DFT results

With r2SCAN+rVV10, we obtain for NiMn$_{2}$Se$_{3}$ in P2$_{1}$/m, monoclinic an average volume per atom of 19.3 Å^3/atom.

Calculations on Sr2BeGe2O7 in P-421m with r²SCAN yield an average volume per atom of 13.4 Å^3/atom.

With r2SCAN+rVV10, we obtain for MnSnS4 in P2/m an average volume per atom of 20.7 Å^3/atom.

With r2SCAN+rVV10, we obtain for PdTeIBr in P$\bar{1}$, triclinic an average volume per atom of 29.0 Å^3/atom.

Calculations on In$_{4}$PbBi$_{3}$ in I4/mcm, tetragonal with r2SCAN+rVV10 yield an average volume per atom of 29.1 Å^3/atom.

With r²SCAN, we obtain for LiYAuAl in F$\bar{4}$3m, cubic an average volume per atom of 18.5 Å^3/atom.

With r²SCAN, we obtain for Sc$_{2}$Mo in C2/m, monoclinic an average volume per atom of 21.1 Å^3/atom.

Calculations on K3CuP2S7 in P21/c with r2SCAN+rVV10 yield an average volume per atom of 24.6 Å^3/atom.

Calculations on Ca$_{2}$PtGa$_{12}$ in P4/mmm, tetragonal with r²SCAN yield an average volume per atom of 19.3 Å^3/atom.

With r²SCAN, we obtain for Ag$_{3}$Zn$_{3}$In in P6$_{3}$/m, hexagonal an average volume per atom of 16.6 Å^3/atom.

Calculations on CaMg$_{14}$Ti in P$\bar{6}$m2, hexagonal with r²SCAN yield an average volume per atom of 23.3 Å^3/atom.

Calculations on Au$_{5}$Zn$_{3}$ in Cmmm, orthorhombic with r²SCAN yield an average volume per atom of 16.2 Å^3/atom.

Calculations on LaPd2Sb2 in I4/mmm with r²SCAN yield an average volume per atom of 23.1 Å^3/atom.

Calculations on CsCl-type LaAg with r²SCAN yield an average volume per atom of 27.8 Å^3/atom. Experiment gives it a volume of 26.58 Å³/atom (diffraction).

Calculations on Ni$_{3}$Pt$_{4}$Ga$_{2}$ in C2/m, monoclinic with r²SCAN yield an average volume per atom of 13.4 Å^3/atom.

With r²SCAN, we obtain for Y$_{6}$Ge$_{2}$SbS$_{3}$ in C2/m, monoclinic an average volume per atom of 24.3 Å^3/atom.